Calculated properties

Compound & Space group & Case & Functional & Remark & Result & observed \\
\hline
L12 Pt$_3$Ag & - & Ca substitutional on Ag (Ca$_{\mathrm{Ag}}$), 1-in-8 replacement & PBEsol & - & substitutional energy -2.0 eV & - \\
Pt$_4$Au & - & (101) slab, ~10 Å thick ({531} of the parent cubic lattice), outermost Pt replaced by Ni & r2SCAN & - & magnetic moment 0.3 μB/atom & - \\
TiW$_4$ & I4/m & (110)-oriented surface, thickness t = 5.0 Å & MS-PBEl & - & electronic density of states near the Fermi level (within about 0.2 eV) 0.918 states/eV per atom & - \\
Sb$_6$Se$_4$Te$_5$ & C2/m & Br substitutional on Se (Br$_{\mathrm{Se}}$) (3-fold site), 1-in-12 replacement & HSE06+D3(BJ) & doubtful: it includes the strain energy of another functional's geometry & substitutional energy -0.2 eV & - \\
Ti2Ru & Cmcm & (010) surface, 13.2 Å film & HISS & doubtful: it includes the strain energy of another functional's geometry & surface energy γ 3.0 J/m^2 & - \\
MgNi$_3$ & P$\bar{4}$m2 & neutral antisite Mg on the Ni sublattice (Mg$_{\mathrm{Ni}}$) (16-fold site), calculated in a cell of 24 atoms & r²SCAN+rVV10 & - & electronic density of states near the Fermi level (within about 0.4 eV) 0.900 states/eV per atom & - \\
Cd$_8$SeTe$_7$ & P3m1 & Cl substitutional on Se (Cl$_{\mathrm{Se}}$), 1-in-4 replacement & MACE-MPA-0 (machine-learned potential) & - & substitutional energy -0.1 eV & - \\
CdI2-type nickel(IV) oxide & - & In substitutional on Ni (In$_{\mathrm{Ni}}$), 1-in-9 replacement & r²SCANh & doubtful & net magnetic moment of the simulation cell (spin only) 0.250 Bohr magnetons; largest on-site spin moment 0.048 Bohr magnetons & - \\
PtTe & P42/mmc & (101) surface, 3.4 Å film & HISS+SOC & doubtful & calculated band gap 0.3 eV & bulk PtTe (R-3m): band gap 0 eV (a metal, no gap) \\
Zr$_2$ZnIn & - & (100) slab, thickness ≈ 11 Å, indexed as {110} in the underlying tetragonal cell & r2SCAN & - & calculated band gap 0.0 eV & - \\
Ti$_2$Co$_2$Cu & P4/mbm & (100)-oriented surface, thickness t = 10.0 Å & r2SCAN & - & mean NN distance 2.429 Å; slab thickness d between the centres of the outermost atoms 8.666 Å; shortest interatomic distance 2.331 Å & - \\
Y$_2$Ge$_5$ & Pmmn & (100)-oriented surface, thickness t = 5.8 Å & HSE06 & doubtful & electronic density of states near the Fermi level (within about 0.2 eV) 0.502 states/eV per atom & - \\